WC run on tetragonal Sc2ZrGaC (scandium zirconium gallium carbide) (P4/mmm) finished: volume = 17 Å³/atom
HSE12s run on PtRh3 (Pmm2) finished: volume = 14 Å³/atom
vdW-DF run on monoclinic Sr2Au2Zn3Si3 (strontium gold zinc silicide) (C2) finished: volume = 22 Å³/atom
PET-OMat-S (machine-learned potential) run on orthorhombic P2O3 (Fdd2) (remark: doubtful: it relaxed to a cell whose proportions differ from the given one's by over 8%) finished: volume = 17 Å³/atom [measured: P2O3 (P21/m): volume 16.60 Å³/atom (diffraction)]
rev-vdW-DF2 run on tetragonal intermetallic SrMg2Sn2 (I4/mmm), +1.2% [110] uniaxial strain finished: volume = 28 Å³/atom
PET-OMat-S (machine-learned potential) run on tetragonal intermetallic MnFeZn4 (P4/mmm), +1.6% [100] uniaxial strain finished: volume = 14 Å³/atom
TM run on tetragonal HfTiSi (hafnium titanium silicide) (P4/nmm), +1.6% [110] uniaxial strain finished: volume = 17 Å³/atom
DFT (r2SCAN) run on cubic intermetallic IrRhZnGa (F-43m), +3% (110) biaxial strain finished: volume = 14 Å³/atom